First-principles data

- LiInO (P4/mmm), -0.8% biaxial strain parallel to (110): DFT (LDA) softest optical mode frequency at q = 0 (negative if unstable) 62.10 cm-1
- Mo4SSe5Te2 (Pm): PET-OMAD-S+D3(BJ) (machine-learned potential) softest optical mode frequency at q = 0 (negative if unstable) 33.40 cm-1
- wurtzite AlAs (P6_3mc): r²SCAN+D4 V/N 22.6 Å^3/atom [experiment: AlAs (F-43m): volume = 22.67 Å³/atom (diffraction)]
- Ga4CaO7 (C2/c), uniaxial strain ∥ [001]: -1%: HSE06@PBE calculated bandgap 4.14 eV
- WN (P63mc), +3% biaxial strain in the (0001) plane: PET-OMAD-S (machine-learned potential) V/N 11.9 Å^3/atom [experiment: unstrained WN (P-6m2): volume = 10.23 Å³/atom (diffraction)]
- AlAsO4 (I-4), +1.6% biaxial strain in the (001) plane: DFT-PBEsol (remark: doubtful) harmonic average of the effective mass of holes over crystal directions 8.890 m₀
- Al2BiLaO6 (I-42m): TPSS (remark: doubtful: it includes the strain energy of another functional's geometry) ΔHf -2.82 eV atom⁻¹
- RhCoS2Br2, sheet: revPBE (remark: doubtful) E_vac − EF 5.78 eV
- Cd2AsCl (P3m1), external pressure of 6 GPa: PBE+D3(BJ) V/N 24.2 Å^3/atom
- Zn2TiSiO6 (R3): MACE-MPA-0 (machine-learned potential) c44 93.09 GPa
- alumotantite (TaAlO4), uniaxial strain ∥ [010]: -2%: PET-OMat-S (machine-learned potential) V/N 10.2 Å^3/atom [experiment: unstrained TaAlO4 (Pbcn): volume = 10.06 Å³/atom (diffraction)]
- AlInO3 (R3m): HSE06@PBE calculated bandgap 3.86 eV
- Ca3SbPO8 (R3m): DFT-PBE (remark: doubtful: it includes the strain energy of another functional's geometry) ΔHf -2.33 eV atom⁻¹
- LiNaSO (P3m1): DFT-PBE a 4.051 Å, unit cell dimension c 9.643 Å, calculated density 1.890 g/cm^3, average nearest-neighbor distance 2.034 Å
- Sn3NbS7Se (P3m1): PBE+D3(BJ) V/N 21.2 Å^3/atom
- CoSb2S4, sheet: DFT-PBEsol total magnetic moment per atom 0.14 μ_B/atom